As measured, SiO2 (amorphous) has an ionisation energy of 9.4 eV. At the LAK level, the (10-10) facet of α-quartz silica [No. 154] (slab thickness = 7.1 Å) (remark: doubtful: the cell's symmetry or starting geometry may have kept it from a lower structure) shows an E_vac − E_VBM of 7.72 eV.
At the DFT-PBE level, the (10-10) facet of alpha-sodium disulfide (slab thickness = 17.6 Å) shows an electron affinity (EA) of 3.37 eV.
According to MACE-MPA-0 (machine-learned potential), a two-dimensional (2D) nanosheet of orthorhombic CuO4Sn3 [No. 25] (1 monolayer) (remark: doubtful: it includes the strain energy of another functional's geometry) has a heat of formation of -1.17 eV per atom.
At the DFT-PBE level, a sheet of WS2 shows an E_vac − E_VBM of 5.72 eV.
At the DFT (LDA) level, tetragonal Au2Ca2Pb [No. 127] (remark: doubtful) shows a density of states N(E) averaged over approximately EF ± 0.2 eV of 0.402 states/eV per atom.
According to DFT-PBEsol, the Pb_Al defect (site 1 of 3) in hexagonal Al5Mo [No. 182] (1 of 30 replaced) has an energy of substitution of 2.11 eV.
According to PBE+D3(BJ), the N_Se defect (3-fold site) in laitakarite (Bi4Se3) (1 of 12 replaced) has an energy of substitution of 2.46 eV.
Experimentally, WC (P-6m2) has a volume of 10.32 Å³/atom (diffraction). According to PET-OMAD-S (machine-learned potential), WC [P63mc] has an atomic volume of 12.5 Å3/atom.
According to MACE-MPA-0 (machine-learned potential), trigonal CdMgO4Zn2 [No. 156] has a Hill-averaged shear modulus GH of 32.36 GPa, an isotropic Young's modulus in the Voigt–Reuss–Hill (VRH) scheme of 88.44 GPa, a C11 of 152.7 GPa, a C12 of 85.28 GPa, a C13 of 84.35 GPa and a C33 of 182.2 GPa.
According to r²SCAN+D3(BJ), a two-dimensional (2D) nanosheet of 2H β-gallium selenide (3-layer-thick film) (remark: doubtful) has an effective mass of electrons of 0.15 m_0.
Measurements on ZnAl2O4 (Fd-3m) find a volume of 9.44 Å³/atom (diffraction). At the DFT-PBEsol level, gahnite (zinc aluminate) shows an atomic volume of 9.5 Å3/atom.
According to DFT (LDA), the Si_Ge[0] defect (site 2 of 4) in trigonal GeSi2 [No. 156] (germanium-rich, 48 atoms/cell) has a ΔEf of -0.07 eV.
According to DFT-PBEsol, the (111) facet of cubic lithium arsenide [No. 221] (slab thickness = 6.8 Å) has a work function φ of 3.84 eV.
In the lab, LaNi2Si (R-3m) shows a volume of 17.63 Å³/atom (293 K, diffraction). At the DFT-r2SCAN level, LaNi2Si [R-3m] shows an atomic volume of 17.3 Å3/atom.
At the DFT-PBEsol level, the (100) facet of tetragonal Ga2MgSc2 [No. 127] (slab thickness = 10.9 Å) shows a surface energy of 1.59 J m-2.
According to PW91, monoclinic Ge2S3Se [No. 5] (remark: doubtful) has a mh* (harmonic average over directions) of 1.315 m_0.